Computed values

Formula, Symmetry, Method, Modulus of rigidity (G) [GPa], Young's modulus [GPa], Poisson ratio, Crystal density [g/cm³], Bulk modulus [GPa], Universal anisotropy, lab value
Cs2PdCl4, P4/mmm, r²SCAN+rVV10, 7.4, 18.7, 0.26, 3.39, 12.6, 0.78, density 3.39 g/cm³ (tetragonal)
TaFe4Zn, F-43m, r2SCAN, 96.6, 245, 0.27, 10.2, 178, 0.15, -
Sc8PSe3S3, R-3m, r2SCAN, 54.4, 135, 0.24, 4.03, 86.1, 0.49, -
Ca4PtAg3, Pm, r2SCAN, 20.2, 52.6, 0.31, 5.52, 44.2, 0.48, -
CeScS3, Pnma, r2SCAN, 38.0, 98.1, 0.29, 4.15, 76.3, 0.33, -
MgTi2VO6, R3, r²SCAN+U, 86.7, 225, 0.30, 4.30, 185, 0.06, -
Y4Au9Al13, P-6m2, r2SCAN, 43.2, 115, 0.33, 8.49, 116, 0.26, -
V2Pd4Au3, C2/m, r2SCAN, 56.4, 152, 0.35, 13.2, 163, 0.84, -
Y6BiP3Se2, C2/m, r2SCAN, 53.2, 131, 0.23, 5.58, 80.9, 0.60, -
Ba2PH, P21/c, r²SCAN+rVV10, 18.4, 46.4, 0.26, 4.36, 31.4, 0.50, -
BaAuAs, P63/mmc, r²SCAN+rVV10, 36.3, 91.0, 0.25, 8.38, 58.8, 0.23, -
C27H29NO6S, P1, r²SCAN+rVV10, 5.0, 13.3, 0.33, 1.43, 12.5, 0.93, -
monoclinic SiP2O7, -, r2SCAN, 78.0, 179, 0.15, 3.03, 84.2, 0.26, "SiP2O7 (AIII, monoclinic, P21/c): density 3.046 g/cm³ (single crystal, X-ray density, X-ray diffraction)"
La2Zn2O5, Pnma, r2SCAN, 43.2, 116, 0.34, 6.49, 123, 0.12, -
ScHf5Zn6, Immm, r2SCAN, 51.4, 134, 0.31, 10.4, 117, 2.3, -
VN, I41md, r2SCAN, 290, 685, 0.18, 6.36, 356, 0.07, "VN (B1, Fm-3m): bulk modulus 268 GPa (film on MgO substrate); VN (Fm-3m): Poisson's ratio 0.256 (film, VRH average of measured elastic constants); VN (NaCl type, Fm-3m): shear modulus 142 GPa, Young's modulus 357 GPa; VN (face-centred cubic, Fm-3m): density 6.13 g/cm³"
Ni2GeSi, Pmn21, r2SCAN, 77.0, 200, 0.30, 7.19, 164, 2.0, -
CuCoCr4S8, F-43m, r2SCAN, 40.4, 106, 0.31, 4.07, 93.4, 0.01, -
Sr3Au4Sb2, C2/m, r²SCAN+rVV10, 28.2, 73.0, 0.29, 8.95, 53.7, 0.46, -
Au4Al, I4/m, r2SCAN, 15.1, 43.6, 0.44, 15.9, 129, 13, Au4Al (cubic): density 16.38 g/cm³ (X-ray density from lattice constant)
CoPt6Cu, Fm-3m, r2SCAN, 88.1, 236, 0.34, 18.6, 245, 0.38, -
SrFeRhGe2, I-4m2, r2SCAN, 49.2, 122, 0.24, 6.91, 76.8, 0.41, -
Ca6Ge2O, P21/c, r2SCAN, 30.3, 70.9, 0.17, 2.96, 34.3, 0.42, -
CeNbO4, C2/c, r²SCAN+U, 45.8, 122, 0.33, 6.01, 107, 1.6, -